1. tantalum(V) nitride in Cmcm, (001)-oriented surface, film thickness 10.3 Å: r²SCAN CBM depth below vacuum 3.43 eV
2. GaAlS3 in C2/m, (010) surface, 3.6 Å film: HSE06@PBE CBM depth below vacuum 3.82 eV
3. boron antimonide in Fmm2, 2D sheet, number of layers: 3: HSE06 (remark: doubtful: the cells may differ in a second way, such as a distortion that only some of them made, so their differences needn't come from the stated change) CBM depth below vacuum 4.64 eV
4. yttrium niobate in P2₁, (100)-oriented surface, film thickness 10.2 Å: HSE03 CBM depth below vacuum 3.79 eV
5. HfTiO4 in P2/c, (001) surface, 5.1 Å film: PBEsol CBM depth below vacuum 3.44 eV
6. Bi₄Sb₂Te₉ in C2/m, 2D sheet, layer count 1: PBE+D3(BJ) CBM depth below vacuum 4.28 eV
7. rhombohedral indium monoselenide, 2D sheet, layer count 1: LDA CBM depth below vacuum 4.50 eV [lab value: InSe (layered, R3m): electron affinity = 4.45 eV (few layers)]
8. ordered Sn₀.₅Ge₀.₅ in P6₃mc, (101̄0)-oriented surface, hydrogen-terminated film, 11.1 Å thick: LDA CBM depth below vacuum 3.97 eV